Simulation summary

Q: What does r2SCAN give for a $\mathrm{Mn_{Mo}}$ center (next to 8 Ge and 2 Si) in MoGeSi in P4/mmm, #123 (substitution level 1/8)?
A: The lattice parameter a is 3.251 Å, the lattice constant c is 7.989 Å, the ⟨d⟩ from the doped site to its 10 NNs is 2.647 Å and the relative change in volume per atom is -0.935 %.

Q: What does PBEsol+DMFT give for Ti6Sn2O in Fm-3m?
A: The largest paramagnetic-state d-shell local moment at long times is 0.335 μB, the largest equal-time local magnetic moment of any d shell is 1.684 μB and the quasiparticle mass enhancement factor m*/m$_{b}$ is 1.405.

Task: estimate the optB86b-vdW result for a sheet of GeGaSbSe in P3m1 (2 layers) (remark: doubtful).
Answer: CBM depth below vacuum 4.8 eV

Q: What does rVV10 give for Li2PdI6 in P-31m?
A: The hole effective mass m$_{h}$* harmonically averaged over directions is 0.595 m0, the Voigt–Reuss–Hill shear modulus is 3.90 GPa, the VRH-averaged elastic modulus E is 10.81 GPa, the elastic stiffness coefficient c$_{11}$ is 33.73 GPa and the elastic stiffness coefficient c$_{12}$ is 10.35 GPa.

Q: What does r²SCAN+rVV10 give for a $\mathrm{Hf_{Ti}}^{0}$ center in ordered Hf$_{0.25}$Zr$_{0.5}$Ti$_{0.25}$N in P3m1, #156 (periodic cell with 32 atoms)?
A: The average DOS within approximately ±0.4 eV of the Fermi level is 0.270 states/eV per atom.

Task: estimate the WC result for a $\mathrm{P_{O}}$ center (site 3 of 4) in LiHZnCO$_{4}$ in Pmn2$_{1}$, #31 (substitution level 1/16).
Answer: total spin magnetic moment of the cell 1 μB and maximum local spin moment 0.293 μB

Q: What does r²SCAN+SOC give for the (10$\bar{1}$0) facet of Cs$_{2}$SnCl$_{6}$ in P$\bar{3}$m1, #164 (6.2 Å thick layer)?
A: The calculated minimum direct band gap is 3.416 eV.
As measured, bulk Cs2SnCl6 (Fm-3m) has an optical gap of 4.66 eV (diffuse reflectance).

Q: What does optB86b-vdW give for ordered HfSn$_{0.5}$Ge$_{0.5}$O$_{4}$ in Cmm2, #35?
A: The calculated largest spacing between adjacent energy levels near the Fermi level is 2.569 eV and the calculated E$_{LUMO}$ − E$_{HOMO}$ is 2.569 eV.

Task: estimate the PBEsol result for Na3LiTi4Ir4Sn4 in P-43m.
Answer: cell volume per atom 16 Å³ per atom

Task: estimate the r²SCAN+D3(BJ) result for an isolated sheet of ordered GaSe$_{0.5}$S$_{0.5}$ in R3m, #160 (2 layers thick) (remark: doubtful).
Answer: valence band maximum below the vacuum level 6.1 eV

Task: estimate the PBEsol+U result for a $\mathrm{Ni_{Mn}}$ center in BaMnF$_{4}$ in Cmc2$_{1}$, #36 (substitution level 1/4) (remark: not the ground state).
Answer: total spin magnetic moment of the cell 17 μB and maximum local spin moment 4.686 μB

Q: What does r2SCAN give for the (100) facet of AgCd$_{2}$GaO$_{4}$ in I$\bar{4}$2m, #121 (5.1 Å thick layer)?
A: The valence band maximum below the vacuum level is 6.4 eV.

Task: estimate the r2SCAN result for a $\mathrm{Ge_{Ga}}$ center in SrCaPdGa in C2, #5 (substitution level 1/7).
Answer: substitution energy -0.3 eV

Q: What does r2SCAN give for a $\mathrm{Ta_{Zr}}$ center (15-fold site) in Zr$_{5}$Ge$_{3}$ in P6$_{3}$/mcm, #193 (10% Ta doping)?
A: The lattice parameter a is 8.055 Å, the lattice constant c is 5.580 Å, the ⟨d⟩ from the doped site to its 15 NNs is 3.222 Å and the relative change in volume per atom is -1.834 %.

Task: estimate the HSE06 result for the (010) facet of Au$_{4}$Sn$_{2}$Bi$_{3}$ in C2/m, #12 (4.2 Å thick layer) (remark: doubtful: it includes the strain energy of another functional's geometry).
Answer: specific surface energy 0.3 J/m²

Task: estimate the PBEsol+SOC result for LaYCo$_{2}$ in Amm2, #38.
Answer: average DOS within approximately ±0.2 eV of the Fermi level 1.038 states/eV per atom